When CaSnN2 [I-42d] is calculated with GGA-PBEsol (remark: doubtful), the one-third of the trace of the high-frequency dielectric tensor is 6.426 and the polarization-averaged long-wavelength refractive index is 2.535.
We ran EV93 on Na4AuCl3 [Pm-3m] and found that its theoretical energy gap is 3.90 eV.
We ran SOGGA on ScSb3S6 [R-3] and found that its mean atomic volume is 24.5 Å^3/atom.
We ran GGA-PBEsol on tetragonal NiCuAs [P4/nmm] (remark: without LO-TO splitting) and found that its highest phonon wavenumber at q = 0 (without LO–TO splitting) is 249 cm^-1.
Measurements on GaS (3R rhombohedral R-3m) find a highest zone-centre phonon of 362 cm⁻¹ (film, Raman). When GaS [R-3m] is calculated with BEEF-vdW (remark: without LO-TO splitting), the highest phonon wavenumber at q = 0 (without LO–TO splitting) is 348 cm^-1.
We ran GW (G0W0@r²SCAN) on Rb2TlPO4 [Imm2] (on the lattice of K2TlPO4) and found that its theoretical energy gap is 5.89 eV.
When InSb (F-43m) is measured, the volume is 33.85 Å³/atom (diffraction). We ran WC on zinc-blende InSb and found that its mean atomic volume is 34.6 Å^3/atom.
We ran PET-OMat-S (machine-learned potential) on orthorhombic Cs₂CaTeS [Ima2] and found that its mean atomic volume is 45.2 Å^3/atom.